DFT results

Q: What does PBEsol+D3 give for Al in Fm-3m (-3.6% uniaxial strain along [111], other dimensions held)?
A: The density of states within about 0.2 eV of the Fermi level is 0.367 states/eV per atom, the mean Fermi velocity is 14.80 10⁵ m/s, the Drude plasma energy (mean over directions) is 12.39 eV, the Drude plasma energy (in the basal plane) is 12.57 eV, the Drude plasma energy (along c) is 12.02 eV and the resistivity times mean free path, ρλ (mean over directions) is 5.085 10⁻¹⁶ Ω m².
In the lab, unstrained Al (Fm-3m) shows a plasma energy of 14.9 eV, a plasma energy of 12.5 eV (298 K, intraband Drude strength, optical), a plasma energy of 15.3 eV (Drude fit to optical data) and a product of resistivity and mean free path of 7.6 10⁻¹⁶ Ω m² (single crystal, by Fuchs' model, residual resistivity against thickness).

Q: What does HISS give for IrCo2GeSi2 in P4mm?
A: The volume is 11.4 Å³ per atom.

Task: estimate the DFT-r2SCAN result for trigonal CGe$_9$Sn$_2$ in P3m1.
Answer: calculated band gap 0.00 eV

Task: estimate the DFT-r2SCAN result for tetragonal PtTi$_2$ in I4/mmm.
Answer: density of states within about 0.2 eV of the Fermi level 0.535 states/eV per atom, mean Fermi velocity 5.234 10⁵ m/s, shear modulus (Hill average) 79.30 GPa, Young's modulus (Hill average) 206.5 GPa, elastic constant C11 265.5 GPa and elastic constant C12 133.3 GPa

Q: What does MACE-MPA-0 (machine-learned potential) give for tetragonal Ba$_2$Bi$_2$Ca$_3$O$_2$ in P$\bar{4}$m2 (remark: doubtful: the cell and its end members may not have kept one structure)?
A: The energy of mixing from Ba5Bi2O2 and Ca5Bi2O2 in the P4/mmm structure is 52.30 meV/atom.

Task: estimate the MACE-MPA-0 (machine-learned potential) result for orthorhombic SeTi$_3$ in Cmcm (fixed Ti$_3$S cell) (remark: without LO-TO splitting).
Answer: highest zone-center phonon 292 cm⁻¹

Task: estimate the evGW@r2SCAN result for rhombohedral F$_2$OSeY$_2$ in R$\bar{3}$m.
Answer: calculated smallest direct gap 4.810 eV

Q: What does DFT-HSE06 give for rhombohedral MgPb$_4$S$_5$ in R$\bar{3}$m?
A: The lowest optical phonon at the zone centre (negative if imaginary) is 31.80 cm⁻¹.